Computed values

At the DFT-HSE06 level, magnetite (Fe3O4) (Fd-3m) (at 10 GPa) (remark: doubtful: the run may have ended in a false, metastable or unconverged electronic or spin state) shows a net magnetic moment μ of 2.00 μ_B/atom. Experimentally, Fe3O4 (magnetite, Fd-3m) at ambient pressure has a saturation moment per atom of 0.586 μB (0 K).

According to DFT-PBEsol, M'-YTaO4 (P2/c, monoclinic) ((100)-plane biaxial strain: -1%) has an atomic volume of 11.9 Å3/atom. In the lab, unstrained YTaO4 (P2/c) shows a volume of 12.21 Å³/atom (diffraction).

At the DFT-PBEsol level, Zr2VAl3 (R-3m, rhombohedral) (+2.4% [0001] uniaxial strain) (remark: without LO-TO splitting) shows an ω_max(Γ) of 471 cm⁻¹.

At the DFT-HSE06 level, In4AlPSb4 (R3m, rhombohedral) shows an atomic volume of 31.9 Å3/atom.

At the BEEF-vdW level, Bi5SbAs3Se3 (Cm, monoclinic) (remark: doubtful: it includes the strain energy of another functional's geometry) shows an E_mix (ref. Bi2AsSe and Sb2AsSe, both R-3m) of 0.972 meV per atom.

At the DFT-PBEsol level, KZn4P2As (P4/mmm, tetragonal) (at the lattice parameters of RbZn4P2As) (remark: without LO-TO splitting) shows an ω_max(Γ) of 307 cm⁻¹.

At the DFT-HSE06 level, Ge2BiSbSe5 (Cm, monoclinic) (+0.5% [100] uniaxial strain) shows an atomic volume of 27.6 Å3/atom.

According to DFT-PBEsol, La4Pd2Zn3Ag3 (Fmm2, orthorhombic) has a formation energy from the elements of -0.46 eV/atom.

At the DFT-PBEsol level, MnAg2AuS4 (I-42m) (+1% biaxial strain in the (001) plane, other dimensions held) (remark: without LO-TO splitting) shows an ω_max(Γ) of 388 cm⁻¹.

At the DFT-HSE06 level, Sr2PbSnO6 (P2_1/c, monoclinic) (under an applied pressure of 4 GPa) shows a theoretical lowest direct bandgap of 2.587 eV.

According to BEEF-vdW, SrCO3 (R3m, rhombohedral) (remark: without LO-TO splitting) has an ω_max(Γ) of 1391 cm⁻¹. When SrCO3 (Pnma) is measured, the highest zone-centre phonon is 1546 cm⁻¹ (298 K, Raman spectroscopy).

According to MACE-MPA-0 (machine-learned potential), HfSnO4 (Pnc2, orthorhombic) has a formation energy from the elements of -2.73 eV/atom.

At the mBEEF level, Mg3BeO4 (P63mc) shows a formation energy from the elements of -2.88 eV/atom.

At the PET-OMat-S (machine-learned potential) level, Mg4ZnCdAs4 (Cm, monoclinic) shows a wavenumber of the lowest-lying optical phonon at the Brillouin zone centre (negative if imaginary) of 24.60 cm⁻¹.

According to PET-MAD-S 1.6 (machine-learned potential), Hf3VC4 (Pm-3m, cubic) has a formation energy from the elements of -0.89 eV/atom.

According to vdW-DF3-opt1, scheelite-type BaMoO4 ((001)-plane biaxial strain: +0.75%) has an atomic volume of 16.5 Å3/atom. Experiment gives unstrained BaMoO4 (I41/a) a volume of 16.67 Å³/atom (298 K, diffraction).

According to DFT-r2SCAN, FeRu3Ga12 (Amm2, orthorhombic) ((001)-plane biaxial strain: +3.6%) has an atomic volume of 17.9 Å3/atom.

At the DFT-r2SCAN level, Cd2P2O7 (C2/m, monoclinic) shows an atomic volume of 12.5 Å3/atom. In experiments on Cd2P2O7 (P-1), the volume is 12.12 Å³/atom (292 K, diffraction).

According to r2SCAN+SOC, HfGaSi (Imma, orthorhombic) has an atomic volume of 16.0 Å3/atom.

At the DFT-r2SCAN level, MgLaIr2Ge2 (P-3m1, trigonal) shows a DOS within ~0.2 eV of EF of 0.464 states/eV per atom, a direction-averaged Drude plasma frequency of 4.600 eV, an intraband plasma energy for polarisation parallel to the basal plane of 4.882 eV, a ħω_p,c of 3.975 eV, an orientation-averaged ρλ product of 13.83 10⁻¹⁶ Ω m² and a ρ0λ within the basal plane of 12.89 10⁻¹⁶ Ω m².

According to DFT-r2SCAN, TaTi5C3 (R3) has an atomic volume of 13.3 Å3/atom.

According to PET-OMat-S (machine-learned potential), TiNbMoGa (P4mm, tetragonal) has a G_Hill of 63.26 GPa, a Hill-averaged Young's modulus of 166.9 GPa, a C11 of 249.3 GPa, a C12 of 111.2 GPa, a C13 of 116.7 GPa and a C33 of 203.5 GPa.

At the DFT-r2SCAN level, BaYZn2Ge2 (P-3m1, trigonal) (at the lattice parameters of BaCaZn2Ge2) shows a phonon contribution to the basal-plane electrical resistivity at 300 K of 77.17 μΩ cm, a phonon resistivity ρph parallel to c at T = 300 K of 474.4 μΩ cm, a λ of 0.752 and a conduction-electron mean free path at 300 K of 2.178 nm.

According to HSEsol, Ba4Zn3AgGe4 (I-42m, tetragonal) has an atomic volume of 26.1 Å3/atom.